First-principles data

With r²SCANh, we obtain for Zn16Hf7VO32 (C2/m) a calculated band gap of 2.42 eV. With r²SCAN, we obtain for tetragonal Ru1 Ta1 (P4/mmm, No. 123) a calculated band gap of 0.00 eV. Calculations on monoclinic Bi1 In3 Se1 (P2<sub>1</sub>/m, No. 11) with HSE06 yield a calculated band gap of 0.00 eV. Calculations on monoclinic Fe1 Mg2 Nb2 O8 (C2/c, No. 15) with r²SCAN yield a calculated band gap of 0.58 eV. Calculations on rhombohedral O3 Rb2 Sn2 (R-3m, No. 166) with G0W0 with spin-orbit coupling yield a calculated band gap of 2.36 eV. With r²SCANh, we obtain for tetragonal Ag23 Au1 O32 P8 (I-4, No. 82) a calculated band gap of 1.21 eV. Calculations on Rb3Nb(O2)4 (I-42m) with HSE06 yield a calculated band gap of 4.65 eV. Calculations on monoclinic K1 S3 Tl1 Zr1 (P2<sub>1</sub>/m, No. 11) with HSE06 with spin-orbit coupling yield a calculated band gap of 1.68 eV. Calculations on monoclinic bismuth titanate (Cc, No. 9) with r²SCAN yield a calculated band gap of 2.76 eV. In experiments on Bi4Ti3O12 (orthorhombic layered perovskite (Aurivillius), Aea2), the band gap is 3.33 eV (powder, UV-vis diffuse reflectance spectroscopy). With HSE06, we obtain for CaV3O8 (C2/m) a calculated band gap of 2.42 eV. Calculations on monoclinic Ge1 In2 N4 Zn1 (Pc, No. 7) with HSE06 yield a calculated band gap of 1.63 eV. With DD-r²SCANH, we obtain for ilmenite-type magnesium titanate a calculated band gap of 6.19 eV. In experiments on it, the band gap is 3.7 eV (geikielite). Calculations on HfZrC2 (P4/mmm) with r²SCAN yield a calculated band gap of 0.00 eV. With HSE06, we obtain for orthorhombic Ga1 N1 Ti3 (Cmcm, No. 63) a calculated band gap of 0.00 eV. With HSE06, we obtain for trigonal Ag2 Al1 Ga1 O4 (P-3m1, No. 164) a calculated band gap of 2.45 eV. Calculations on cubic Hf1 Sn1 (P2<sub>1</sub>3, No. 198) with r²SCAN+rVV10 yield a calculated band gap of 0.00 eV.